Simulation summary

At the DFT (PBEsol) level, WVCN (P3m1, No. 156) (under uniaxial strain of -0.8% in the [1-100] direction) shows a density of states within about 0.2 eV of the Fermi energy of 0.550 states/eV per atom, a strain-induced change in total energy of 0.807 meV/atom and an axial stress under uniaxial loading (tensile positive) of -3.488 GPa.
At the r2SCAN+D3(BJ)+SOC level, W5Nb4 (I4/mmm, No. 139) shows a computed energy gap of 0.00 eV.
At the DFT (PBEsol) level, M-type TaLuO4 (C2/c, No. 15) ((001)-plane biaxial strain: -0.5%) shows a cell volume per atom of 11.7 Å^3/atom. Experiment gives unstrained TaLuO4 (P2/c) a volume of 11.92 Å³/atom (diffraction).
At the EAM (force field) level, Zr2PdCu3Al2 (P3m1) shows a cell volume per atom of 16.5 Å^3/atom.
According to GFN1-xTB (tight binding), TaIr7 (Fm-3m) has a B0 of 236 GPa.
At the PET-OMat-S (machine-learned potential) level, PbInTlCaI6 (R3, No. 146) shows a ΔEf of -1.02 eV per atom.
According to DFT (PBEsol), Cd2HgSnTe4 (P1) has a ΔEf of -0.23 eV per atom.
At the hybrid DFT (HSE06) level, Mn4MgSe2Te3 (I-4m2, No. 119) (magnetic moments reversed on every other (100) plane) shows a largest atomic spin magnetic moment of 4.485 μ_B.